First-principles data

HISS gives Y2RuAgC (P4/mmm) (remark: without LO-TO splitting) a highest optical phonon frequency at Γ of 711 cm⁻¹. r2SCAN gives PbTe3 (P4/mmm) (cell parameters taken from SnTe3) (remark: without LO-TO splitting) a highest optical phonon frequency at Γ of 141 cm⁻¹. rVV10 gives Ge2S3 (R-3) (-1% uniaxial strain along [0001]) (remark: without LO-TO splitting) a highest optical phonon frequency at Γ of 274 cm⁻¹. HSE12s gives IrEuGe2 (R-3m) (remark: doubtful: it relaxed to a cell whose proportions differ from the given one's by over 8%; without LO-TO splitting) a highest optical phonon frequency at Γ of 206 cm⁻¹. LDA gives SiGe (P-6m2) (strained +1.2% in shear between [0001] and [11-20]) (remark: without LO-TO splitting) a highest optical phonon frequency at Γ of 465 cm⁻¹. Measurements on Si0.5Ge0.5 (diamond-type random alloy, Fd-3m) find a highest zone-centre phonon of 490 cm⁻¹ (film, 300 K, Raman scattering). r2SCAN predicts that Hg3CdS4 (P-43m) (cell parameters taken from MgHg3S4) (remark: without LO-TO splitting) has a highest optical phonon frequency at Γ of 290 cm⁻¹. PET-OMat-S (machine-learned potential) gives lithium stannate (Cmmm) (+2.4% strain applied along the [100] axis) (remark: without LO-TO splitting) a highest optical phonon frequency at Γ of 599 cm⁻¹. r2SCAN predicts that AlPt2Sc3 (Immm) ((001) biaxial strain, ε∥ = -3%, ε⊥ = 0) (remark: without LO-TO splitting) has a highest optical phonon frequency at Γ of 407 cm⁻¹. MEAM (force field) gives Co2Fe3 (C2/m) (+1.2% biaxial strain in the (001) plane) (remark: without LO-TO splitting) a highest optical phonon frequency at Γ of 285 cm⁻¹. PET-OMat-S (machine-learned potential) predicts that Al4NiSi (P4/mmm) (remark: without LO-TO splitting) has a highest optical phonon frequency at Γ of 327 cm⁻¹. HSE06 gives GaAgMg2Te4 (I-42m) (+4.5% strain applied along the [001] axis) (remark: without LO-TO splitting) a highest optical phonon frequency at Γ of 261 cm⁻¹. PBEsol gives Cd3Mg2Te5 (I-4m2) (+1.6% strain applied along the [100] axis) (remark: without LO-TO splitting) a highest optical phonon frequency at Γ of 271 cm⁻¹.